Calculated properties

Calculations on Ni2PdPtSi2 [P4mm] with hybrid DFT (HSE06) (remark: without LO-TO splitting) yield a highest phonon wavenumber at q = 0 (without LO–TO splitting) of 451 cm-1.
Calculations on Hg2S5Zn3 [R3m] with DFT (PBEsol) (remark: without LO-TO splitting) yield a highest phonon wavenumber at q = 0 (without LO–TO splitting) of 334 cm-1.
Calculations on BaPbO3 [R-3] with DFT (PBEsol) (remark: without LO-TO splitting) yield a highest phonon wavenumber at q = 0 (without LO–TO splitting) of 520 cm-1.
Calculations on rock-salt PbSe [Fm-3m] (+1% biaxial strain in the (110) plane, other dimensions held) with rev-vdW-DF2 (remark: without LO-TO splitting) yield a highest phonon wavenumber at q = 0 (without LO–TO splitting) of 43 cm-1. When unstrained PbSe (Fm-3m) is measured, the zone-centre TO phonon is 44 cm⁻¹ (300 K).
Calculations on Ba2CuGe6Ni [Amm2] (at a pressure of 8 GPa) with DFT (r2SCAN) (remark: without LO-TO splitting) yield a highest phonon wavenumber at q = 0 (without LO–TO splitting) of 243 cm-1.
With rVV10, we obtain for C2N2 [Pbca] (at 3 GPa) (remark: without LO-TO splitting) a highest phonon wavenumber at q = 0 (without LO–TO splitting) of 2328 cm-1. Experiment gives C2N2 (Pbca) at ambient pressure a highest zone-centre phonon of 2340 cm⁻¹ (20 K, Raman spectroscopy).
Calculations on BGa2Sb3 [Imm2] with DFT (PBEsol) (remark: without LO-TO splitting) yield a highest phonon wavenumber at q = 0 (without LO–TO splitting) of 539 cm-1.
Calculations on CdHgTe2 [P3m1] with DFT (r2SCAN) (remark: without LO-TO splitting) yield a highest phonon wavenumber at q = 0 (without LO–TO splitting) of 139 cm-1.
Calculations on wurtzite CdTe [P63mc] (at 8 GPa) with hybrid DFT (HSE06) (remark: without LO-TO splitting) yield a highest phonon wavenumber at q = 0 (without LO–TO splitting) of 182 cm-1. As measured, CdTe (F-43m) at ambient pressure has a highest zone-centre phonon of 141 cm⁻¹ (Raman scattering).
Calculations on TaNbRh2Pt2Zn2 [C222] with hybrid DFT (HSE06) (remark: without LO-TO splitting) yield a highest phonon wavenumber at q = 0 (without LO–TO splitting) of 252 cm-1.
Calculations on MgTi5 [P-6m2] (at a pressure of 5 GPa) with DFT (PBEsol) (remark: without LO-TO splitting) yield a highest phonon wavenumber at q = 0 (without LO–TO splitting) of 296 cm-1.
Calculations on PbSi3CGe3 [Pmm2] with PET-MAD-S 1.6 (machine-learned potential) (remark: without LO-TO splitting) yield a highest phonon wavenumber at q = 0 (without LO–TO splitting) of 753 cm-1.
Calculations on D019 Fe3Sn [P6_3/mmc] (+0.5% strain applied along the [1-100] axis) with DFT (r2SCAN) (remark: without LO-TO splitting) yield a highest phonon wavenumber at q = 0 (without LO–TO splitting) of 266 cm-1.
Calculations on Al2As3In2P [P-4m2] with DFT (r2SCAN) (remark: without LO-TO splitting) yield a highest phonon wavenumber at q = 0 (without LO–TO splitting) of 375 cm-1.
With DFT (PBEsol), we obtain for Pb3Sn3SeS5 [Cm] (+1.5% biaxial strain in the (100) plane) (remark: without LO-TO splitting) a highest phonon wavenumber at q = 0 (without LO–TO splitting) of 224 cm-1.
Calculations on Zn4S3Se [P-4m2] (at 16 GPa) with DFT (PBEsol) (remark: without LO-TO splitting) yield a highest phonon wavenumber at q = 0 (without LO–TO splitting) of 396 cm-1.